Computed values

ordered Sc0.5Ga0.5N (space group Pmc2_1), at the lattice parameters of ScAlN2; r2SCAN; theoretical lowest direct bandgap 2.033 eV
LiSnN (space group P6_3mc), at the lattice parameters of LiGeN; HSE06; theoretical lowest direct bandgap 1.676 eV
AgZnPO4 (space group I-4), ε_biax = -0.8% in the (001) plane; HSE06; theoretical lowest direct bandgap 4.348 eV; strain energy 0.361 meV per atom; average in-plane stress (σxx + σyy)/2 (tensile > 0) -0.496 GPa
AlInGa2As3Sb (space group Amm2), ε_biax = +3% in the (001) plane; HISS+SOC; theoretical lowest direct bandgap 0.511 eV; strain energy 15.49 meV per atom; average in-plane stress (σxx + σyy)/2 (tensile > 0) 3.174 GPa
TiGeO4 (space group I-4m2); PBEsol+SOC; theoretical lowest direct bandgap 2.648 eV
Cs2Li4AsSb (space group Pmm2); r2SCAN; theoretical lowest direct bandgap 1.063 eV
B3AlSb4 (space group Pm); HSE06; theoretical lowest direct bandgap 0.704 eV
TiAs2O6F2 (space group P-3m1); DD-RSH-CAM; theoretical lowest direct bandgap 6.639 eV
Ba2MgO2Cl2 (space group C2/m); M05; theoretical lowest direct bandgap 6.541 eV
LaLu3O6 (space group Pmn2_1), ε_biax = -1% in the (100) plane; SG4; theoretical lowest direct bandgap 2.380 eV
zincblende MgSe (space group F-43m), ε_biax = +3% in the (001) plane; HSE06; theoretical lowest direct bandgap 3.408 eV [measured: unstrained MgSe (zinc blende, F-43m): band gap 4.05 eV (300 K)]
RbVCl6 (space group R-3); DD-PBE0; theoretical lowest direct bandgap 2.468 eV
rocksalt BaO (space group Fm-3m); DD-PBE0; theoretical lowest direct bandgap 3.941 eV [measured: smallest direct gap 3.98 eV (NaCl type, single crystal, 2 K, direct gap at X point)]
ordered Mg0.8Cd0.2O (space group I4/m), at the lattice parameters of Mg4ZnO5; r2SCAN; theoretical lowest direct bandgap 4.677 eV
wurtzite InAs; HSE06; theoretical lowest direct bandgap 0.438 eV [measured: InAs (wurtzite, P63mc): band gap 0.48 eV (nanostructure, 10 K, polarized photocurrent spectroscopy)]
LiBeAs (space group P4/nmm), ε_biax = -1.5% in the (100) plane; GW (G0W0@PBE); theoretical lowest direct bandgap 1.847 eV